According to r²SCAN, ZnSiPSb (space group R3m, no. 160) has an electronic density of states at the Fermi level N(E_F) of 0.517 states/eV per atom and a mean magnitude of the group velocity on the Fermi surface of 4.615 10⁵ m/s.
According to PET-OMat-S+D3(BJ) (machine-learned potential), PHF2 (space group P212121, no. 19) (-1.5% equibiaxial strain in (001)) has a volume of 13 Å^3/atom.
According to PET-OMat-S (machine-learned potential), lanthanum cobalt tin oxide (La2CoSnO6) (space group Fm-3m, no. 225) (at a pressure of 2.5 GPa) has a volume of 13 Å^3/atom.
At the r²SCAN level, hafnium aluminum carbide (Hf4Al3C6) (space group P63/mmc, no. 194) (remark: doubtful) shows a c-axis lattice parameter of 32.67 Å.
At the PBE level, Mg2AgSn2 intermetallic (space group I41/amd, no. 141) (+2.25% equibiaxial strain in (100)) shows an average DOS within approximately ±0.2 eV of the Fermi level of 0.422 states/eV per atom.
According to PBE, LaLi2In intermetallic (space group Fm-3m, no. 225) (at a pressure of 2 GPa) (remark: without LO-TO splitting) has a highest phonon wavenumber at q = 0 (without LO–TO splitting) of 351 cm⁻¹.
According to PBE+U, europium iridium germanide (EuIr3Ge7) (space group R-3c, no. 167) has a net magnetic moment μ of 0.0 μ_B/atom.
At the PBE level, A-type scandia shows a volume of 11 Å^3/atom. In experiments on Sc2O3 (Ia-3), the volume is 11.92 Å³/atom (diffraction).
At the optB88-vdW level, zinc-blende GaAs (space group F-43m) (remark: without LO-TO splitting) shows a highest phonon wavenumber at q = 0 (without LO–TO splitting) of 249 cm⁻¹. Measurements on it find a highest zone-centre phonon of 267.5 cm⁻¹ (zone-centre TO phonon).
At the WC level, NbW intermetallic (space group Cmmm, no. 65) shows a compression modulus of 256 GPa.
At the rigid-ion Morse (force field) level, cubic STO ([110] axis strained uniaxially by -2.4%) shows a volume of 12 Å^3/atom. Experimentally, unstrained SrTiO3 (Pm-3m) has a volume of 11.91 Å³/atom (diffraction).
According to PBE, Zn2TeSe (space group P-4m2) (+1% biaxial strain in the (100) plane) has a c-axis lattice parameter of 5.999 Å, a mass density of 5.222 g/cm³, a mean distance to the closest neighbouring atom of 2.560 Å, a shortest Se–X distance (X in the first shell) of 2.526 Å, a longest Se–neighbour distance in the first coordination sphere of 2.540 Å and a relative change in the (100) interplanar spacing of -0.628 %.
According to PBE, magnesium tin tantalum oxide (MgSnTa2O8) (space group Amm2, no. 38) has a CBM effective mass of 1.02 m₀.
According to PBEsol, CoCuAl3 intermetallic (space group P3m1, no. 156) (-2% equibiaxial strain in (11-20)) has a lattice constant a of 3.991 Å, a c-axis lattice parameter of 4.798 Å, a mass density of 5.025 g/cm³, a mean distance to the closest neighbouring atom of 2.367 Å, a shortest Al–X distance (X in the first shell) of 2.335 Å and a longest Al–neighbour distance in the first coordination sphere of 3.061 Å.
According to PBE, potassium bismuthate (space group R-3c, no. 167) (remark: doubtful: the gap is so narrow that the bands may be crossed or inverted) has a computed lowest direct bandgap of 0.118 eV.
At the PBE+D3 level, Cu3AsP2Cl2 (space group Fmm2) shows a volume of 20 Å^3/atom.